Simulation summary

Crystal & Symmetry & Case & Method & Remark & Result & measured \\
\hline
beta-Ge₃N₄(0001) surface & P6₃/m, no. 176 & d_slab = 4.7 Å & HSE06@PBE & - & calculated lowest direct bandgap 1.375 eV & - \\
SnGeSb₄Te₄Se₄ & - & 2D sheet & PBE & doubtful: it includes the strain energy of another functional's geometry & mixing enthalpy ΔH_mix with respect to SnGeSb₄Te₈ and SnGeSb₄Se₈ in the same 2D structure 15.27 meV atom⁻¹ & - \\
2H-WSSe & - & 2D sheet, 1 monolayer & LDA & doubtful & E_vac − E_CBM 4.3 eV & - \\
trigonal In₅SiGa₂Te₂Se₆ & P3m1, no. 156 & pair in the close arrangement & r²SCAN+D4 & doubtful: it includes the strain energy of another functional's geometry & E(pair) − E(isolated defects) -0.637 eV & - \\
monoclinic ordered Hf₀.₅Ti₀.₅O₂ & C2, no. 5 & - & MACE-MPA-0 (machine-learned potential) & - & mean atomic volume 13 Å^3/atom & - \\
C54-TiSi₂ & - & - & PBEsol & - & mean atomic volume 14 Å^3/atom & volume = 14.14 Å³/atom (diffraction) \\
Pd2Pt2Al3Ge & P1 & - & PBE & - & calculated E_gap 0.0 eV & - \\
alpha-TiCl₃ & - & - & r2SCAN & - & highest spin magnetic moment among all atomic sites 0.866 Bohr magnetons & - \\
h-TiAl₂ & - & Oᵢ⁰, 36-atom supercell, Al-rich conditions & SCAN & doubtful: it includes the strain energy of another functional's geometry & defect formation energy -2.9 eV & - \\
tetragonal Na₄IrO₄(001) surface & I4/m, no. 87 & d_slab = 9.5 Å & r2SCAN & doubtful & magnetization M 0.3 μB/atom & - \\
cubic MoCo₂ & Fd-3m, no. 227 & Pt_Co, on 1 of 16 sublattice sites & PBEsol & - & a-axis length 6.577 Å; ⟨d⟩ from the doped site to its 6 NNs 2.403 Å; volumetric strain based on volume per atom 2.313 % & - \\
monoclinic Be₃ZnO₃Se & Pm, no. 6 & Znᵢ⁰, 32-atom supercell & PBEsol & doubtful & calculated maximum bandgap in the neighbourhood of the Fermi energy 1.398 eV & - \\
orthorhombic Cd₂MnS₃ & Imm2, no. 44 & - & MACE-MPA-0 (machine-learned potential) & - & mean atomic volume 25 Å^3/atom & - \\
cubic MnSe(001) surface & Fm-3m, no. 225 & d_slab = 7.9 Å & PBEsol & not the ground state & γ_surf 0.4 J/m^2 & - \\
TiMoN2 & - & (10-10) film, about 7 Å thick, with As for the outermost N & PW91 & - & calculated E_gap 0.0 eV & - \\
rhombohedral ordered PdSe₁.₂₅S₀.₇₅ & R3, no. 146 & - & SevenNet-0 (machine-learned potential) & - & Hill shear modulus 6.73 GPa; Young's modulus (Voigt–Reuss–Hill average) 19.64 GPa; highest zone-center phonon frequency of the computed cell 232.7 cm-1; Hill-averaged Poisson ratio 0.458; vL (polycrystal) 3.629 km s⁻¹; isotropic aggregate VS 1.008 km s⁻¹ & - \\
orthorhombic Sc₃Zr₃FeTe₂ & Amm2, no. 38 & - & PBEsol & doubtful: it includes the strain energy of another functional's geometry & formation energy per atom -0.6 eV per atom & - \\
Cd4HgTe5 & Imm2 & (100) surface, 4.7 Å film & PBE & - & mean nearest-neighbour distance 2.790 Å; z_max − z_min of the slab's atomic positions 2.906 Å; closest atom–atom distance 2.789 Å & - \\
monoclinic SnGeSb₂SeTe₄ & Cm, no. 8 & - & PBE & - & formation energy per atom -0.1 eV per atom & - \\
alpha-V₂O₅ & - & - & PET-MAD-S 1.6 (machine-learned potential) & - & mean atomic volume 13 Å^3/atom & volume = 12.65 Å³/atom (diffraction) \\
In & - & (001) surface slab, thickness ≈ 7 Å, Ag substituted for the outermost In & LDA & - & density of states within about 0.2 eV of the Fermi energy 0.317 states/eV per atom & - \\
BN & P-6m2 & sheet, 5 layers & r²SCAN+rVV10 & - & electron effective mass 0.51 m₀ & - \\
3R-WS₂ & R3m, no. 160 & - & r²SCAN+D3(BJ) & - & a-axis length 3.169 Å; unit-cell edge length c 18.59 Å; D_calc 7.640 g/cc; mean nearest-neighbour distance 2.404 Å; average spacing between adjacent layers 6.197 Å & a = 3.16, c = 18.45 Å (3R), density = 7.73 g/cm³ (3R) \\
orthorhombic Pb₂Ti₂O₅S & Amm2, no. 38 & - & PBE & - & Hill shear modulus 22.30 GPa; Young's modulus (Voigt–Reuss–Hill average) 59.49 GPa; Hill-averaged Poisson ratio 0.334; vL (polycrystal) 3.719 km s⁻¹; isotropic aggregate VS 1.858 km s⁻¹; Debye temperature from elastic constants 246.3 K & - \\